Computed values

Formula  Space group  Case  observed  Functional  Remark  Result
cesium copper manganese fluoride Cs4CuMnF8  I4/mcm  -  -  PBE+U  -  unit-cell parameter a 6.317 Å; lattice constant c 29.05 Å
WTeSe  -  free-standing 2D crystal, +2.25% biaxial strain in its plane  -  DFT (PBEsol)  -  ionisation energy 4.96 eV
Ge7C  P-43m  -  -  GFN1-xTB (tight binding)  -  density of states within about 0.2 eV of the Fermi energy 0.093 states/eV per atom; G_VRH 36.43 GPa; VRH-averaged elastic modulus E 95.48 GPa; elastic stiffness constant C11 125.3 GPa; elastic stiffness constant C12 63.18 GPa; elastic stiffness constant C44 40.51 GPa
tungsten sulfide WS3  Pm-3m  -  -  DFT (PBEsol)  -  density of states within about 0.2 eV of the Fermi energy 0.624 states/eV per atom; ⟨v_F⟩ 5.413 10⁵ m/s; G_VRH 44.18 GPa; VRH-averaged elastic modulus E 116.2 GPa; elastic stiffness constant C11 239.6 GPa; elastic stiffness constant C12 37.26 GPa
gallium phosphide GaP  R-3m  +1.5% biaxial strain in the (0001) plane  unstrained GaP (F-43m): volume = 20.24 Å³/atom (diffraction)  MACE-MPA-0 (machine-learned potential)  -  volume 21.1 Å³ per atom
InScPI  P4mm  -  -  rev-vdW-DF2  -  E_form -0.68 eV per atom
Ge3Si3N8  P-6  -  -  DFT (PBEsol)  -  unit-cell parameter a 7.864 Å; lattice constant c 3.006 Å; density ρ 4.272 g/cc; mean NN distance 1.772 Å; shortest bond length from Ge to its first coordination sphere 1.833 Å; maximum distance from Ge to its first-shell neighbors 1.866 Å
Sn3GeO8  Immm  +0.75% shear strain between [010] and [100]  -  rigid-ion Morse (force field)  -  strain energy per atom 0.314 meV/atom; shearing stress (τ) 1.184 GPa
intermetallic CsBi  P2_1/c  +4.5% shear strain between [001] and [010]  -  DFT (PBE)  doubtful: the cell may not be fully relaxed  calculated electronic band gap 0.31 eV
intermetallic Fe13Co3  P4/mmm  +1.5% biaxial strain in the (001) plane  -  DFT (PBE)  -  strain perpendicular to the (001) plane -1.551 %
Rb2ScAgBr6  Fm-3m  +3% biaxial strain in the (111) plane  -  DFT (PBE)  -  volume 34.7 Å³ per atom
4H-Ag  -  -0.75% uniaxial strain along [1-100]  -  EAM (force field)  -  minimum optical phonon frequency ω_min at the Γ point (imaginary modes negative) 48.47 cm-1
HfTa2C2Si  P-3m1  at 5 GPa  -  vdW-DF-cx  -  density of states within about 0.2 eV of the Fermi energy 0.573 states/eV per atom
Mo4SSe5Te2  Pm  -  -  PBE+D3(BJ)  doubtful  electron band mass 0.55 m₀
aluminum antimonide AlSb  F-43m  -  smallest direct gap = 2.3 eV (zincblende, 295 K, critical point E0, electroreflectance)  DFT (r2SCAN)  -  calculated minimum vertical band gap 2.005 eV
AgO4I  I-42m  -2% biaxial strain in the (001) plane  -  PBE+D3(BJ)  without LO-TO splitting  highest-frequency Γ mode without LO–TO splitting 761 cm-1